* Ag1 Sc1 Te2 in P-421m, #113, (101) surface plane, 15.1 Å thin film: BEEF-vdW computed E_g^dir 0.745 eV
* BaNiO2 in Cmcm, (100) surface, 14.1 Å film: HSE06 computed E_g^dir 1.685 eV
* As1 Hg1 Sb1 Sr2 in Cmc21, #36, (100) surface plane, 4.6 Å thin film: HSE06 computed E_g^dir 0.684 eV
* As2 In6 N3 P1 in P31m, #157, (10-10) surface plane, 11.5 Å thin film: r²SCAN computed E_g^dir 0.363 eV
* Ga2SeTe2 in Cc, (010) surface, 10.5 Å film: HISS computed E_g^dir 1.661 eV [experiment: bulk Ga2SeTe2 (defect zincblende with ordered vacancy planes, F-43m): band gap = 1.22 eV (optical transmission and reflectance)]
* I4 In2 Sr1 in C2/m, #12, (100) surface plane, 12.2 Å thin film: HSE12 computed E_g^dir 3.499 eV
* Bi1 Ga1 Se3 in P21/m, #11, (010) surface plane, 15.6 Å thin film: GGA-PBEsol (remark: doubtful: the cells may differ in a second way, such as a distortion that only some of them made, so their differences needn't come from the stated change) computed E_g^dir 0.994 eV
* As3 In4 P1 in Pmn21, #31, (100) surface plane, 8.5 Å thin film: HSE06 computed E_g^dir 1.586 eV